DFT results

GaMnPd<sub>2</sub> (Fm-3m) was studied in WC, where its volume equals 14 Å³ per atom. RhCo<sub>5</sub>Mo<sub>2</sub> (Amm2) was studied in GGA-PBEsol, where its formation energy equals -0.1 eV per atom. Within r²SCAN, VGdO<sub>4</sub> (I4<sub>1</sub>/amd) (ε_[110] = +1.5%, uniaxial) is found to have a largest spin moment on one atom of 6.750 μB. Within GGA-PBEsol, Cu<sub>3</sub>SbTe<sub>4</sub> (P-43m) is found to have a volume of 27 Å³ per atom. Within GGA-PBEsol, Ni<sub>2</sub>Cu<sub>4</sub>Ti<sub>2</sub>B (I4/mmm) is found to have a volume of 12 Å³ per atom. TaWMo2C4 (P3m1) (at 1.5 GPa) was studied in r²SCAN, where its density of states within about 0.2 eV of the Fermi level equals 0.325 states/eV per atom. Co3Pd4Ni (Pmm2) (+0.5% uniaxial strain along [010]) was studied in PET-OMat-S (machine-learned potential), where its volume equals 13 Å³ per atom. Within HSE06+D3, body-centered cubic Ar is found to have a theoretical band gap of 10.2 eV. Experimentally, Ar (fcc, Fm-3m) has a band gap of 14.19 eV. Within GGA-PBEsol, Al<sub>2</sub>Cd<sub>3</sub>P<sub>4</sub> (C2/c) (remark: without LO-TO splitting) is found to have a highest zone-center phonon frequency of 437 cm⁻¹. CsPbCO3H (P-6m2) was studied in DFT-LDA, where its hole mass (harmonic mean over directions) equals 0.096 m_e. Pd2Al3 (P63/mmc) was studied in HSE, where its formation energy equals -0.7 eV per atom. PdAu<sub>2</sub>Ta (Pmmn) was studied in LAK (remark: doubtful: it includes the strain energy of another functional's geometry), where its formation energy equals -0.1 eV per atom. Within rVV10, C<sub>18</sub>H<sub>8</sub>N<sub>4</sub>O<sub>2</sub> (C2/m) (at 1.5 GPa) is found to have a volume of 9 Å³ per atom. In the lab, C18H8N4O2 (C2/m) at ambient pressure shows a volume of 10.04 Å³/atom (296 K, diffraction). Within optB86b-vdW, Ga<sub>2</sub>Pd<sub>4</sub>Mg<sub>3</sub> (P-3m1) (remark: doubtful: it includes the strain energy of another functional's geometry) is found to have a formation energy of -0.6 eV per atom. BiIn<sub>4</sub>S<sub>3</sub> (I4/mmm) was studied in r²SCAN, where its lattice constant a equals 5.877 Å, its lattice constant c equals 11.41 Å, its density equals 6.444 g/cm³, its mean distance to the nearest neighbour equals 2.804 Å, its shortest distance from In to its first shell of neighbours equals 2.695 Å and its longest distance from In to its first shell of neighbours equals 3.008 Å. Within GGA-PBEsol, NaGaAsH (P63mc) is found to have a mean electron effective mass of 0.08 electron masses.